Calculated properties

1. Cs3Rb2CuSb2 in R-3m: PBEsol mean atomic volume 40.3 Å³ per atom
2. YGaN2 in #152: PET-OMAD-S (machine-learned potential) mean atomic volume 13.6 Å³ per atom
3. YTiIr2Al in #119: MACE-MPA-0 (machine-learned potential) mean atomic volume 18.6 Å³ per atom
4. Rb3NbSe2Te2 in #42: r2SCAN mean atomic volume 40.5 Å³ per atom
5. Sn2TiSe6 in #162: rev-vdW-DF2 mean atomic volume 25.0 Å³ per atom
6. Sn4HgSe5 in #12: MACE-MPA-0 (machine-learned potential) mean atomic volume 26.9 Å³ per atom
7. Ta in P63/mmc: PBEsol mean atomic volume 18.2 Å³ per atom; vs lab value: Ta (P-421m): volume = 18.44 Å³/atom (295 K, diffraction)
8. Zr2TiSiO8 in #6: SevenNet-0 (machine-learned potential) mean atomic volume 12.4 Å³ per atom
9. K2SnI6 in #14: PBEsol+D3(BJ) mean atomic volume 36.7 Å³ per atom
10. TiAuAl in #216: r²SCAN+D3(BJ)-ATM mean atomic volume 18.5 Å³ per atom
11. KLiZnTe2 in C2/m: SevenNet-0 (machine-learned potential) mean atomic volume 30.6 Å³ per atom
12. SrAs2S4 in #1: TM mean atomic volume 25.0 Å³ per atom
13. Sb4As2Se3 in #12: SevenNet-l3i5 (machine-learned potential) (remark: doubtful: it relaxed to a cell whose proportions differ from the given one's by over 8%) mean atomic volume 30.4 Å³ per atom
14. chalcopyrite ZnGeAs2: HSEsol mean atomic volume 22.1 Å³ per atom; vs lab value: volume = 22.40 Å³/atom (diffraction)
15. SrIrSi in #129: PET-MAD-S 1.6 (machine-learned potential) (remark: doubtful: it relaxed to a cell whose proportions differ from the given one's by over 8%) mean atomic volume 22.9 Å³ per atom
16. BaMoO4 in P21/m: PET-MAD-S 1.6 (machine-learned potential) mean atomic volume 17.2 Å³ per atom; vs lab value: BaMoO4 (I41/a): volume = 16.67 Å³/atom (298 K, diffraction)